Calculated properties

| formula | symmetry | system | method | remark | result | lab value |
|---|---|---|---|---|---|---|
| ZrMoO5 | Pm | +0.5% biaxial strain in the (010) plane | PBE | - | lattice constant a 3.994 Å; lattice constant b 3.792 Å; lattice constant c 6.625 Å; density 4.470 g/cm³; mean distance to the nearest neighbour 1.892 Å; shortest distance from Mo to its first shell of neighbours 1.774 Å | - |
| Ag1 In1 O6 Zr2 | I-42m | - | revTPSS | - | hole mass (harmonic mean over directions) 2.268 m_e | - |
| Ba1 Hf2 O6 Sr1 | I-42m | - | PBE | - | volume 14 Å³/atom | - |
| zinc-blende CdO | - | - | HSE06 | - | calculated smallest direct gap 0.994 eV | CdO (Fm-3m): smallest direct gap 2.35 eV (295 K) |
| ordered Hg0.5Zn0.5S | Cm | +1.6% biaxial strain in the (001) plane, other dimensions held | PBE | - | hole mass (harmonic mean over directions) 0.155 m_e; energy relative to the unstrained cell 4.448 meV/atom; mean in-plane stress, positive in tension 1.956 GPa | - |
| BiVO4 | Cmmm | - | PBEsol | doubtful | density of states within about 0.2 eV of the Fermi level 0.085 states/eV per atom | - |
| Mo1 S2 Se2 W1 | P-6m2 | - | PBE+D3(BJ) | - | lattice constant a 3.210 Å; lattice constant c 12.45 Å; density 7.505 g/cm³; mean distance to the nearest neighbour 2.467 Å | - |
| Ba2 O6 Pb1 Sn1 | P4/mmm | - | PBE | doubtful | density of states within about 0.2 eV of the Fermi level 0.041 states/eV per atom | - |
| ordered Sn0.5Si0.5O2 | F-43m | - | PBEsol | - | electron effective mass 0.47 m_e | - |
| hexagonal MoP | - | at 10 GPa | MS2 | - | calculated band gap 0.0 eV | MoP (P-6m2) at ambient pressure: band gap 0 eV (a metal, no gap) |
| Eu1 Hf1 O6 Sr1 Zr1 | F-43m | at 4 GPa | MACE-MPA-0+D3(BJ) (machine-learned potential) | - | volume 14 Å³/atom | - |
| Co3 Cu3 Ni1 Zn1 | P-6m2 | - | LAK | - | magnetic moment 0.8 μB/atom | - |
| O3 Pb1 Zr1 | Amm2 | +1.5% uniaxial strain along [010] | PBEsol | - | volume 15 Å³/atom | unstrained O3 Pb1 Zr1 (Amm2): volume 14.36 Å³/atom (diffraction) |
| Cs1 I1 | Fm-3m | - | r2SCAN | - | volume 59 Å³/atom | Cs1 I1 (Pm-3m): volume 47.62 Å³/atom (diffraction) |
| rutile MgF2 | P42/mnm | +1.6% biaxial strain in the (001) plane | PBE | - | volume 12 Å³/atom | unstrained MgF2 (P42/mnm): volume 10.87 Å³/atom (diffraction) |
| Pb2TiSnO6 | P4/mmm | - | SevenNet-0 (machine-learned potential) | - | volume 13 Å³/atom | - |